First-principles data

GeBi2Se2Te2 (R-3m) by PBEsol → calculated bandgap 0.00 eV
ZrTiGe2 (Pmmn) by PET-OMAD-S (machine-learned potential) → volume per atom 17.2 Å³/atom
SnBi2Se4 (Cccm) by GFN1-xTB (tight binding) → transverse wave speed cT in a polycrystalline solid 2.143 km/s, Debye temperature derived from elastic moduli 242.2 K
MoTe2, freestanding sheet, biaxially strained in plane by -1% by HSE06 → calculated lowest direct band-gap energy E_dir 1.855 eV
Al5P2As3 (R3m), (0001) plane strained biaxially by +0.5% by r2SCAN → hole effective mass (harmonic mean over directions) 0.311 m_e
LiBiCr4O8 (Imm2) by PBE → highest spin moment of any atom 2.704 Bohr magnetons
CaPbSn2O6 (P4/mmm) by HSE06 → calculated lowest direct band-gap energy E_dir 3.841 eV
FeCoNi (P3m1) by PBEsol → density of electronic states g(E) within roughly 0.2 eV on either side of the Fermi level 1.260 states/eV per atom, mean magnitude of the group velocity on the Fermi surface 2.417 10⁵ m/s, spin polarisation in the vicinity of the Fermi level -61.47 %, highest spin moment of any atom 2.347 Bohr magnetons
Co (Fm-3m) by PBE → density of electronic states g(E) within roughly 0.2 eV on either side of the Fermi level 1.087 states/eV per atom, mean magnitude of the group velocity on the Fermi surface 3.897 10⁵ m/s, highest spin moment of any atom 1.663 Bohr magnetons; vs expt.: Co (cubic close-packed (fcc), nanocrystalline, Fm-3m): ordered moment = 1.8 μB (film, 21.6 nm, for Co, 300 K, SQUID magnetometry)
Zr4S5Se3, sheet, +3.2% biaxial strain in its plane by HSE06@PBE → IP 6.64 eV
Eu2Sc2CAs2 (P-6m2) by PBEsol → highest spin moment of any atom 6.500 Bohr magnetons
HfW2N3 (P-3m1), P = 16 GPa by revPBE → density of electronic states g(E) within roughly 0.2 eV on either side of the Fermi level 0.395 states/eV per atom
CdAgZn2 (Fm-3m) by PBEsol → density ρ 9.102 g/cm3, average nearest-neighbour interatomic distance 2.750 Å, unit-cell edge length a 6.351 Å, mean Cd-site bond distance (CN = 8) 2.750 Å
SnMo3Se2Te6 (Imm2) by LDA (remark: doubtful: it includes the strain energy of another functional's geometry) → heat of formation -0.21 eV atom⁻¹
Re2SSe2Te (P3m1) by rSCAN (remark: doubtful: it includes the strain energy of another functional's geometry) → heat of formation -0.07 eV atom⁻¹
Pb2MgSe3 (P-3m1) by PET-MAD-S 1.6 (machine-learned potential) → isotropic shear modulus μ (Hill approximation) 26.28 GPa, VRH-averaged elastic modulus E 67.65 GPa, elastic stiffness constant C11 80.93 GPa, elastic stiffness constant C12 34.84 GPa, elastic stiffness constant C13 39.95 GPa, elastic stiffness constant C33 86.62 GPa